| crystal | space group | experiment | theory | ΔE_f [eV/atom] |
|---|---|---|---|---|
| KSH | P21/m | KSH (R-3m): formation enthalpy = -63.2 kcal/mol (298 K) | r²SCAN | -0.91 |
| Th3Ru2Al4 | P-6 | - | r²SCAN | -0.60 |
| Pt2AuPb4 | R-3m, #166 | - | r²SCAN | -0.23 |
| Li5InSn | R3m, #160 | - | r2SCAN+rVV10 | -0.39 |
| ferroelectric lithium tantalate | - | formation enthalpy = -1416 kJ/mol, or -2.935 eV/atom (rhombohedral, powder, 298 K, oxide melt solution calorimetry with thermochemical cycle) | r²SCAN | -2.95 |
| titanium(III) oxide | C2/c, #15 | Ti2O3 (β, R-3c): formation enthalpy = -1520.9 kJ/mol (298 K) | r2SCAN+U | -3.13 |
| YZrN2 | R-3m, #166 | - | r²SCAN | -1.97 |
| LiLa2Ni4Ge3 | P-4m2, #115 | - | r²SCAN | -0.60 |
| NaTa3O8 | P21/c, #14 | - | HSE06 | -2.86 |
| Y2MoO6 | C2/c | - | r2SCAN0 | -3.20 |
| YSc2Te4 | C2/m, #12 | - | r2SCAN+rVV10 | -1.51 |
| SrHgCl4 | I41/a | - | r²SCAN | -1.80 |
| SrMnF4 | I41/a, #88 | - | r2SCAN+U | -3.57 |
| niobium pentoxide | C2, #5 | Nb2O5 (phase not stated): formation enthalpy = -463.2 kcal/mol (298 K) | r²SCAN | -2.54 |
| TiV2C | Cmcm | - | r²SCAN | -0.42 |
| Fe8Ga2Si | C2/m | - | r²SCAN | -0.11 |
| C15 HfNi2 | Fd-3m | - | r²SCAN | -0.46 |
| ScInSe2 | R-3m | - | r²SCAN | -1.36 |
| Ag2Au3 | P4/m, #83 | - | r2SCAN+rVV10 | -0.07 |
| Nb2AuAl3 | P63/mmc, #194 | - | rev-vdW-DF2 | -0.45 |
| La2B4O9 | P-1 | - | HSE06 | -3.00 |
| GdMgScO4 | Pnma, #62 | - | r²SCAN | -3.49 |
| TiSnO4 | Cmmm, #65 | - | r²SCAN | -2.57 |
| Cs2BeO2 | P21/c, #14 | - | r²SCAN | -1.96 |
| Sr2ZnTeO6 | R-3, #148 | - | r2SCAN+U | -2.32 |
| CaTe3O8 | C2/c, #15 | - | HSE06 | -1.39 |
| SrRuO4 | I41/a | - | r²SCAN | -1.82 |
| anti-Ruddlesden–Popper Ca4As2O | I4/mmm | - | r2SCANh | -1.97 |
| lanthanum oxyselenide | P-3m1, #164 | - | r²SCAN | -3.40 |
| Ta4CN | P-3m1, #164 | - | r²SCAN | -0.81 |
| orthorhombic tungsten hexafluoride | - | WF6 (phase not stated): formation enthalpy = -418.2 kcal/mol, or -2.591 eV/atom (solid, referred to 298 K, above its melting point) | r2SCAN+rVV10 | -2.91 |
| La3Al5O12 | Ia-3d | - | HSE06 | -3.31 |